DFT results

## Tl3Sb2Cl9 (space group Pnma)
r2SCAN+rVV10 results
formation energy: -1.15 eV atom⁻¹

## triclinic Cs3RaCu4(SO4)8 (space group P1)
r2SCAN+U results
remark: the magnetic order is undecided
magnetization M: 0.06 Bohr magnetons per atom

## La2CuSi3 (space group Fmmm)
r²SCAN results
average volume per atom: 21.4 Å³ per atom

## tetragonal Fe3Co2 (space group I4/mmm)
r²SCAN results
formation energy: -0.19 eV atom⁻¹

## tetragonal Ba2ZnN2 (space group I4/mmm)
r2SCANh results
theoretical Eg: 1.29 eV

## α-BaZn2P2
HSE results
theoretical direct gap Eg^dir: 0.94 eV
theoretical band-gap energy (incl. SOC): 0.93 eV

## hexagonal Zr3Ga3C5 (space group P63/mmc)
GGA-PBEsol results
magnetization M: 0.00 Bohr magnetons per atom

## orthorhombic Ba3Ti2O7 (space group Fmm2)
an optimally tuned hybrid (PBE-based, with a spin-orbit correction) results
theoretical band gap indirectness (E_dir − Eg) from the optimally tuned hybrid: 0.12 eV

## orthorhombic La5Ge6 (space group Cmmm), (131) surface
r²SCAN results
surface energy σ: 0.74 J/m2

## tetragonal BaZrN2 (space group P4/nmm)
HSE results
theoretical direct gap Eg^dir: 2.07 eV
experimental value: smallest direct gap 1.99 eV (298 K, diffuse reflectance)

## monoclinic Zn16Si16CSb31 (space group C2), (11-1) surface
r²SCAN results
surface energy σ: 0.62 J/m2

## orthorhombic Y2Te2S (space group Fddd)
the study of doping limits (r2SCAN+rVV10, against HSE06's band edges) results
VBM-referenced Fermi energy at the hole-doping limit: 0.36 eV
n-type Fermi-level pinning position below the conduction band edge: -0.84 eV
minimum of the electron and hole doping limits: -0.84 eV

## tetragonal LaNb2Ge2 (space group I4/mmm), (001) surface
r²SCAN results
r2SCAN E_ads(N2, molecular): -0.75 eV

## Na24Er7BiBr48 (space group P-1)
r2SCAN+rVV10 results
D_calc: 4.21 g/cm³
energy above the lowest-energy combination of other phases: 9 meV/atom

## monoclinic Lu2MoO6 (space group C2/c), (42-1) surface, atoms: as cut, against: SiC
r²SCAN results
semilocal ionization energy: 6.41 eV
semilocal EA: 4.12 eV

## monoclinic LaMoO4 (space group C2/c), (010) surface
r2SCAN+U results
H adsorption energy at an anion site: -0.65 eV

## tetragonal LiNd4Se5 (space group I4/m)
r²SCAN results
average volume per atom: 25.9 Å³ per atom

## orthorhombic Sr2Zn3O5 (space group Immm)
HSE results
electron complexity factor (HSE06): 1
smallest principal electron effective mass (HSE06): 0.33 m_e
effective mass m* of electrons along the axis of largest mass from the HSE06 hybrid functional: 0.38 m_e
minimum same-k energy spacing from the lowest conduction band to the next near the conduction band minimum in HSE06: 2.56 eV
assured Nv*K* for electrons (HSE06): 1
assured electron density-of-states effective mass (HSE06): 0.34 m_e

## double perovskite Ba2MnWO6 (space group Fm-3m), gap: HSE06, wavelength: 589, thickness: 500
r2SCAN+U with independent particles and HSE06's gap results
optical absorption coefficient α at 589 nm: 0.00 per μm
theoretical maximum solar cell efficiency for a film 500 nm thick: 1.4 %
ε∞ (IPA): 4.53
Vd: 23.7

## orthorhombic Ca26CrF54 (space group Immm)
HSE results
theoretical Eg: 4.34 eV

## monoclinic LiCuSe2 (space group P21/c), (010) surface
HSE06, as a correction to r2SCAN+rVV10 results
remark: about 0.8 eV more on a face of like energy
HSE06 ionization potential: 4.78 eV
HSE06 electron affinity of the most stable surface: 3.63 eV

## tetragonal Ca2Pd3AuSi4 (space group P-4m2), (101) surface
r²SCAN results
surface energy σ: 1.17 J/m2

## orthorhombic La2CuO4 (space group Cmce)
r²SCAN results
theoretical direct gap Eg^dir: 0.98 eV

## trigonal NaSnSbTe3 (space group P3m1)
HSE results
theoretical direct gap Eg^dir: 0.75 eV
theoretical band-gap energy (incl. SOC): 0.47 eV

## tetragonal CuAl2AsSe2 (space group I-4m2)
HSE06+D3 results
theoretical Eg: 1.93 eV

## orthorhombic BaDyCuTe3 (space group Cmcm), (130) surface
r²SCAN results
surface energy σ: 0.36 J/m2

## Th3P4-type La3Te4, (100) surface
GGA-PBEsol results
surface energy σ: 0.59 J/m2

## orthorhombic Sn7WO16 (space group Immm)
r2SCANh results
D_calc: 7.37 g/cm³
energy above the lowest-energy combination of other phases: 40 meV/atom

## triclinic Cu8Ti15WO40 (space group P1)
r²SCAN results
bulk modulus B0: 161 GPa

## cubic Ca6Ag16N (space group Im-3m)
r²SCAN results
magnetization M: 0.00 Bohr magnetons per atom

## Mg4Ni (space group I4/m)
r²SCAN results
average volume per atom: 18.6 Å³ per atom

## tetragonal Li3La4Bi8 (space group P-4m2)
r2SCAN+rVV10 results
magnetization M: 0.00 Bohr magnetons per atom